Q: What does HSE12s give for the (100) AlBN<sub>2</sub> surface (space group P-4m2, #115) (film thickness 7.0 Å)?
A: The valence band maximum below the vacuum level is 6.5 eV.

Task: estimate the r2SCAN+D4 result for the (10-10) CuCaAs surface (space group P-62m, #189) (film thickness 11.7 Å).
Answer: valence band maximum below the vacuum level 2.3 eV

Task: estimate the MS2 result for a 2D sheet of orthorhombic germanium monosulfide (2L).
Answer: valence band maximum below the vacuum level 5.0 eV
Experimentally, GeS (orthorhombic (GeS-type, Pnma)) has an ionisation energy of 5.7 eV (photoemission).

Task: estimate the r2SCAN meta-GGA result for a 2D sheet of SbSe<sub>2</sub>.
Answer: valence band maximum below the vacuum level 5.2 eV

Task: estimate the rSCAN result for the (11-20) surface plane of calcium nitride bromide (Ca<sub>2</sub>NBr) (space group R-3m, #166) (film thickness 7.3 Å).
Answer: valence band maximum below the vacuum level 3.2 eV

Task: estimate the HSE06 hybrid DFT result for the (110) Pb<sub>4</sub>Se<sub>3</sub>Te surface (space group P4/mmm, #123) (film thickness 6.2 Å).
Answer: valence band maximum below the vacuum level 4.7 eV

Task: estimate the WC result for the (11-20) surface plane of potassium hexafluoroarsenate (KAsF<sub>6</sub>) (space group R-3m, #166) (film thickness 11.2 Å).
Answer: valence band maximum below the vacuum level 9.4 eV

Task: estimate the HSE06 hybrid DFT result for Be2HgZnSe4(010) (space group #8) (7.7 Å film).
Answer: valence band maximum below the vacuum level 6.3 eV

Task: estimate the HSE06 hybrid DFT result for the (100) SnCs<sub>2</sub>Cl<sub>2</sub>At<sub>2</sub> surface (space group I4/mmm, #139) (film thickness 11.1 Å).
Answer: valence band maximum below the vacuum level 5.3 eV

Task: estimate the optPBE-vdW result for the (010) Cd<sub>2</sub>MgS<sub>3</sub> surface (space group Cmc2<sub>1</sub>, #36) (film thickness 3.5 Å).
Answer: valence band maximum below the vacuum level 6.1 eV

Q: What does r2SCAN+D3(BJ) give for a sheet of BiSb3SeTe5 (space group Cm) (1 layer) (remark: doubtful)?
A: The valence band maximum below the vacuum level is 5.1 eV.

Task: estimate the PBEsol+D3(BJ) result for the (100) AuAsO<sub>4</sub> surface (space group I-4, #82) (film thickness 12.1 Å).
Answer: valence band maximum below the vacuum level 7.7 eV

Q: What does r2SCAN+D3(BJ) give for the (110) surface of CdZnO2 (space group Cmc21) (9.1 Å film) (remark: doubtful: the cells may differ in a second way, such as a distortion that only some of them made, so their differences needn't come from the stated change)?
A: The valence band maximum below the vacuum level is 5.8 eV.

Task: estimate the DFT-LDA result for the (010) ZrSnS<sub>3</sub> surface (space group Pnma, #62) (film thickness 7.4 Å).
Answer: valence band maximum below the vacuum level 6.2 eV

Task: estimate the HSE12s+SOC result for the (101) surface of SrGaAlS4 (space group P4/nbm) (9.2 Å film).
Answer: valence band maximum below the vacuum level 6.8 eV

Task: estimate the DFT (PBEsol) result for the (311) surface plane of calcium fluoride (CaF<sub>2</sub>) (space group Fm-3m, #225) (film thickness 4.9 Å).
Answer: valence band maximum below the vacuum level 6.6 eV
Experiment gives CaF2 (Fm-3m) an ionisation energy of 11.96 eV (printed as work function, Fermi energy plus half the gap).

Q: What does DFT (PBEsol) give for the (010) surface of Ca2MnBiO6 (space group C2/m) (5.6 Å film) (remark: not the ground state)?
A: The valence band maximum below the vacuum level is 4.7 eV.

Task: estimate the r2SCAN meta-GGA result for the (100) surface plane of tritin tetroxide (Sn<sub>3</sub>O<sub>4</sub>) (space group Pbam, #55) (film thickness 14.6 Å).
Answer: valence band maximum below the vacuum level 5.4 eV

Task: estimate the HSE06 hybrid DFT result for the (110) surface of AuO (space group P21/c) (10.9 Å film).
Answer: valence band maximum below the vacuum level 6.9 eV

Q: What does r2SCAN+SOC give for the (11-20) ZnAuLaAs<sub>2</sub> surface (space group P3m1, #156) (film thickness 8.6 Å)?
A: The valence band maximum below the vacuum level is 4.0 eV.

Task: estimate the r2SCAN+D3(BJ)-ATM result for the (010) surface of MgBeSe2 (space group Cm) (3.8 Å film).
Answer: valence band maximum below the vacuum level 6.5 eV

Q: What does DFT-LDA give for the (11-20) IrCdRbCl<sub>6</sub> surface (space group P312, #149) (film thickness 9.8 Å)?
A: The valence band maximum below the vacuum level is 6.3 eV.

Q: What does HLE17 give for the (110) thortveitite-type manganese pyroarsenate surface (film thickness 5.2 Å) (remark: not the ground state)?
A: The valence band maximum below the vacuum level is 8.6 eV.

Q: What does DFT (PBEsol) give for the (110) HfZnN<sub>2</sub> surface (space group I-42d, #122) (film thickness 9.9 Å)?
A: The valence band maximum below the vacuum level is 4.0 eV.